Li2ZnGeO4 (Pc, monoclinic) by DFT-HSE06 → theoretical Eg (direct) 5.05 eV
FeCrTeO6 (P-42_1m, tetragonal) by r2SCAN+U → theoretical Eg (direct) 1.79 eV, theoretical SOC-corrected band gap 1.79 eV
NiGaCrO4 (P4122) by DFT-HSE06 → theoretical Eg (direct) 4.55 eV, theoretical SOC-corrected band gap 4.46 eV
LiYI4 (P2/m, monoclinic) by DFT-HSE06 → theoretical Eg (direct) 3.10 eV
Cu2Al2SeS3 (C2) by DFT-HSE06 → theoretical Eg (direct) 2.86 eV, theoretical SOC-corrected band gap 2.85 eV, ρ_calc 3.80 g/cm3, E_hull (compound itself excluded from the hull) 6 meV/atom
Ac5Rh2O12 (C2/m, monoclinic) by DFT-HSE06 → theoretical Eg (direct) 0.12 eV
K2Ti4O9 (C2/m, monoclinic) by DFT-HSE06 → theoretical Eg (direct) 4.89 eV; vs experiment: band gap = 3.54 eV (optical absorption edge)
Te2O3F2 (P-1, triclinic) by HSE06+D3 → theoretical Eg (direct) 4.88 eV, theoretical SOC-corrected band gap 4.70 eV, ρ_calc 5.67 g/cm3, E_hull (compound itself excluded from the hull) -17 meV/atom
SnP2O6 (Pbca, orthorhombic) by DFT-HSE06 → theoretical Eg (direct) 4.87 eV
AgInTe2 (I-42d, tetragonal) by HSEsol → theoretical Eg (direct) 0.96 eV, ρ_calc 6.04 g/cm3, E_hull (compound itself excluded from the hull) -51 meV/atom; vs experiment: smallest direct gap = 1.12 eV (300 K, absorption), density = 6.12 g/cm³ (chalcopyrite, X-ray)
GeSeS (I2_12_12_1, orthorhombic) by DFT-HSE06 → theoretical Eg (direct) 2.99 eV, theoretical SOC-corrected band gap 2.84 eV
Na2ZrNbSi2O8(PO4) (Cc, monoclinic) by DFT-HSE06 → theoretical Eg (direct) 4.59 eV
CdSn2O5 (Cmcm, orthorhombic) by DFT-HSE06 → theoretical Eg (direct) 2.32 eV, theoretical SOC-corrected band gap 2.14 eV, ρ_calc 6.38 g/cm3, E_hull (compound itself excluded from the hull) 73 meV/atom
GaAl3N4 (Pm) by DFT-HSE06 → theoretical Eg (direct) 4.96 eV; vs experiment: Al0.75Ga0.25N (alloy, wurtzite, P63mc): band gap = 5.25 eV (film, 300 K, deep-UV photoluminescence)
Ba4VN4 (P-1, triclinic) by DFT-HSE06 → theoretical Eg (direct) 0.46 eV, theoretical SOC-corrected band gap 0.37 eV
Ca3UO6 (R-3, rhombohedral) by DFT-HSE06 → theoretical Eg (direct) 4.24 eV, ρ_calc 4.96 g/cm3, E_hull (compound itself excluded from the hull) -48 meV/atom
SrLa8MgSi6O26 (P3, trigonal) by DFT-HSE06 → theoretical Eg (direct) 6.41 eV, theoretical SOC-corrected band gap 6.41 eV
MgSb2O6 (P4_2/mnm, tetragonal) by DFT-HSE06 → theoretical Eg (direct) 3.27 eV; vs experiment: optical gap = 4.3 eV (powder, optical)
Ag2Nb4O11 (Cc) by DFT-HSE06 → theoretical Eg (direct) 3.65 eV; vs experiment: Ag2Nb4O11 (R3c): smallest direct gap = 3.3 eV (powder, UV-visible diffuse reflectance)
paraelectric LiNbO3 by DFT-HSE06 → theoretical Eg (direct) 4.07 eV, theoretical SOC-corrected band gap 3.96 eV; vs experiment: LiNbO3 (R3c): smallest direct gap = 3.9 eV (single crystal, 298 K, direct transition), optical gap = 3.78 eV (single crystal, indirect, non-reduced crystal, optical absorption)
ZrSiO4 (I41/amd) by PBE0 → theoretical Eg (direct) 7.56 eV, ρ_calc 4.66 g/cm3, E_hull (compound itself excluded from the hull) -22 meV/atom; vs experiment: density = 4.7 g/cm³ (zircon, 298 K)
Mg6Se5S (C2/m, monoclinic) by DFT-HSE06 → theoretical Eg (direct) 2.91 eV
hexagonal Ge2Sb2Te5 (P-3m1, trigonal) by DFT-HSE06 → theoretical Eg (direct) 0.56 eV, theoretical SOC-corrected band gap 0.22 eV; vs experiment: optical gap = 0.5 eV (hexagonal)
CaB2O4(I) by DFT-HSE06 → theoretical Eg (direct) 7.29 eV
CuIn3Sb2Te2 (Fmm2, orthorhombic) by HSE06+D3 → theoretical Eg (direct) 0.72 eV, theoretical SOC-corrected band gap 0.47 eV, ρ_calc 6.01 g/cm3, E_hull (compound itself excluded from the hull) 38 meV/atom
YSbSe3 (R3m, rhombohedral) by DFT-HSE06 → theoretical Eg (direct) 1.14 eV
Pb3As2Te2S4 (R-3m) by DFT-HSE06 → theoretical Eg (direct) 0.61 eV
K2CN2 (C2/m, monoclinic) by DFT-HSE06 → theoretical Eg (direct) 4.62 eV
wurtzite MgTe (P63mc) by DFT-HSE06 → theoretical Eg (direct) 3.38 eV, theoretical SOC-corrected band gap 3.09 eV; vs experiment: band gap = 3.49 eV (β, wurtzite, direct)
Bi3InS6 (R3m, rhombohedral) by DFT-HSE06 → theoretical Eg (direct) 1.46 eV, theoretical SOC-corrected band gap 0.82 eV
ordered Sn0.5Ge0.5O2 (P-42_1m, tetragonal) by DFT-HSE06 → theoretical Eg (direct) 3.07 eV
Rb3HgI5 (I4/mcm, tetragonal) by HSEsol → theoretical Eg (direct) 3.09 eV, ρ_calc 4.63 g/cm3